First-principles data

formula; space group; case; theory; remark; result; measured
Sr₃P₂ (strontium phosphide); I4̄2d; -; r2SCAN+rVV10; -; "shear modulus of elasticity 24 GPa; elastic modulus (E) 60 GPa"; -
ScIr3B; Pm-3m; -; r2SCAN; -; compression modulus 257 GPa; -
lithium scandium oxide (LiSc₃O₄); Pm3̄m; (100) facet; r2SCAN; -; surface energy 1.2 J m-2; -
tin selenide (Sn₃Se₄); Pbam; -; r2SCAN; -; formation energy per atom -0.4 eV atom⁻¹; -
copper zinc indium sulfide (Cu₂ZnIn₂S₅); Cm; -; r2SCAN; -; "mass density 4.63 g/cm^3; ΔE vs. competing phases 12 meV per atom; cohesive energy of the solid 3.57 eV atom⁻¹"; -
CuV₂O₆ (copper metavanadate); P1̄; temperature: 300; Boltzmann equation in the hybrid HSE06; without scattering by spins; "orientationally averaged κph at T = 300 K from the BTE with HSE06 force constants 4.12 W/(m K); lowest directional lattice thermal conductivity at 300 K from the Boltzmann transport equation with HSE06 2.33 W/(m K); HSE06 Boltzmann-transport lattice thermal conductivity anisotropy (highest/lowest direction) at 300 K 2.48"; -
ZnAlAsSe; R3m; -; r2SCAN; -; "κ_lat along the a axis at 300 K from the phonon Boltzmann equation in r2SCAN 19.31 W/(m K); lattice contribution to the thermal conductivity along b at 300 K (Boltzmann transport, r2SCAN meta-GGA) 19.31 W/(m K); c-axis κ_lat at 300 K from first-principles Boltzmann transport (r²SCAN) 15.99 W/(m K); thermal-conductivity-weighted median phonon mean free path at 300 K from r2SCAN BTE calculations 96.7 nm; average lattice thermal conductivity κL at 300 K without isotope scattering (Boltzmann transport equation, r2SCAN) 19.03 W/(m K); proportion of heat-carrying phonon scattering due to four-phonon interactions in an r2SCAN BTE calculation at 300 K 11.3 %"; -
YCu2ScTe4; P2/m; -; AMSET without the carriers' screening of phonons (r2SCAN's bands fitted to HSE06's, with spin-orbit coupling); -; "relative contribution of polar optical phonons to hole scattering in the pure crystal at 300 K 99 %; p-type power factor anisotropy at 300 K (AMSET, best-axis peak over worst-axis value at the same doping) 1.1; doping-optimised p-type AMSET power factor along the most favourable axis at 300 K 8.0 μW/(cm K²); AMSET-predicted p-type electrical conductivity at a carrier density of 10¹⁹ cm⁻³ and T = 300 K 155 S/cm; μp from AMSET at 300 K and 10¹⁹ holes/cm³ 97 cm2/V·s"; -
In₂SbTe; P4/mmm; -; r2SCAN; -; formation energy per atom -0.3 eV atom⁻¹; -
Sc-Mn-Bi compound Sc₆MnBi₂; P6̄2m; (101̄0) facet; r2SCAN; -; workfunction 3.4 eV; -
Li-Y-Al compound LiY₄Al₃; I4/mmm; -; r2SCAN; -; "mass density 3.86 g/cm^3; ΔE vs. competing phases -3 meV per atom; cohesive energy of the solid 3.98 eV atom⁻¹; D(EF) 0.42 per eV per atom"; -
Y₂CSe; R3̄m; temperature: 600, bands: hse06, doping: 19; Boltzmann transport at a constant relaxation time (r2SCAN's bands fitted to HSE06's, with spin-orbit coupling); -; "CRTA Seebeck coefficient α at nh = 10¹⁹ cm⁻³ and T = 600 K 258 uV/K; conductivity mass of holes (p = 10¹⁹ cm⁻³, T = 600 K) 0.42 mₑ; Fermi surface complexity factor at a hole concentration of 10¹⁹ cm⁻³ and 600 K 1.2; maximum p-type power factor at 600 K (τ = 10 fs) 13.5 μW/(cm K²); maximum p-type power factor along the best axis at 600 K (τ = 10 fs) 13.8 μW/(cm K²); p-type PF_best/PF_worst at 600 K and the optimal doping for the best axis 1.1"; -
lithium strontium niobium oxide (Li₂Sr₂Nb₃O₁₀); I4/mmm; -; r2SCAN+rVV10; -; formation energy per atom -3.0 eV atom⁻¹; -
AlN (aluminum nitride); F4̄3m; -; r2SCAN; -; compression modulus 210 GPa; AlN (wurtzite, P63mc): bulk modulus = 207.9 GPa
magnesium indium nitride (Mg₄In₂N); I4₁/amd; -; r2SCAN+rVV10; -; "shear modulus of elasticity 51 GPa; elastic modulus (E) 122 GPa"; -
hafnium titanium nitride (HfTi₇N₈); Fm3̄m; -; r2SCAN; -; "shear modulus of elasticity 193 GPa; elastic modulus (E) 474 GPa"; -
Sr₃N₂ (strontium nitride); Ia3̄; -; r2SCAN; -; compression modulus 55 GPa; -
Li4Co3Ti3Nb2O16; Cm; -; r2SCAN+U; the magnetic order is undecided; "largest atomic magnetic moment 2.58 μB; saturation magnetisation μ_0M_s 0.12 T; magnetic energy difference ΔE = E_other − EFM (lowest-energy other order) -9 meV per magnetic atom"; -
Mn2TeO6; P42/mnm; -; HSE06; -; theoretical energy gap 2.4 eV; -
CdGaON; Pmn2₁; -; DD-RSH-CAM with spin-orbit coupling; -; theoretical energy gap 2.1 eV; -
Cd2ZnTe3; Cc; temperature: 300; Boltzmann equation in PBEsol; -; "directionally averaged lattice thermal conductivity κl at 300 K from the phonon BTE with PBEsol force constants 4.45 W/(m K); smallest principal value of the PBEsol BTE lattice thermal conductivity tensor at 300 K 4.30 W/(m K); κL,max/κL,min at 300 K from the PBEsol phonon BTE 1.10; mean relative phonon linewidth at 300 K (BTE, PBEsol) 1.86 %; relative contribution of phonon coherences to the lattice thermal conductivity at 300 K (BTE, PBEsol) 2.70 %"; -
W2AlB2; P4/mbm; -; r2SCAN; -; compression modulus 304 GPa; -
copper magnesium aluminum selenide (CuMg₂AlSe₄); I4̄; -; r2SCAN; -; total magnetic moment per atom 0.0 μB/atom; -
LiNO₃ (lithium nitrate); R3̄c; -; r2SCAN+rVV10; -; "mass density 2.48 g/cm^3; ΔE vs. competing phases -278 meV per atom; cohesive energy of the solid 4.08 eV atom⁻¹"; density = 2.37 g/cm³